Computed values

[GGA-PBEsol] body-centered tetragonal indium, under 1 GPa pressure: V/N = 25.1 Å3/atom; vs measured: In (I4/mmm) at ambient pressure: volume = 25.49 Å³/atom (diffraction)
[PET-OMAD-S (machine-learned potential)] Mo₂CSi in #187: V/N = 12.2 Å3/atom
[PW91] Hf₂TiC₂N in #164: V/N = 11.6 Å3/atom
[Stillinger-Weber (force field)] ordered CdSe₀.₇₅S₀.₂₅ in #8: V/N = 26.9 Å3/atom